{"compound": "Hf₂BBi", "space_group": "P6₃/mmc", "method": "r²SCAN", "energy of formation [eV per atom]": -0.56}
{"compound": "HgCd₂SeS₂", "space_group": "Imm2", "method": "r²SCAN+rVV10", "volume [Å³ per atom]": 26.3}
{"compound": "LaAl₅", "space_group": "P6/mmm", "system": "treated as non-magnetic", "method": "r²SCAN", "volume [Å³ per atom]": 20.0}
{"compound": "Sc4Bi3Te", "space_group": "Cmmm", "system": "interstitial Co", "method": "r²SCAN+rVV10", "volume that one added Co atom takes up [Å³]": 10.2, "change of the cell's net moment with one Co atom added [μB]": 0.00}
{"compound": "NiBi₃", "space_group": "Pnma", "system": "(100) slab, treated as non-magnetic", "method": "r²SCAN+rVV10", "work function [eV]": 3.74}
{"compound": "Si₂BAs", "space_group": "I-42d", "method": "r²SCAN", "energy of formation [eV per atom]": -0.09}
{"compound": "HfZrRu₂H₆", "space_group": "Fm-3m", "method": "r²SCAN", "volume [Å³ per atom]": 8.7}
{"compound": "PbIn₂S₄", "space_group": "Pnma", "system": "point defect Vac_{In}[0]", "method": "r²SCAN", "change of the net moment by a vacancy [μB]": 0.00}
{"compound": "VTe₂I₂", "space_group": "C2/m", "system": "(110) slab", "method": "r²SCAN+D4", "surface energy [J/m²]": 0.13}
{"compound": "GdAg3Br6", "space_group": "C2", "method": "r²SCAN+rVV10", "energy of formation [eV per atom]": -1.08}
{"compound": "full-Heusler Co₂HfSn", "method": "r²SCAN", "volume [Å³ per atom]": 15.1, "experiment": "volume 15.03 Å³/atom (diffraction)"}
{"compound": "Zr₂Se₃", "space_group": "C2/m", "system": "(10-1) slab", "method": "r²SCAN", "work function [eV]": 4.01}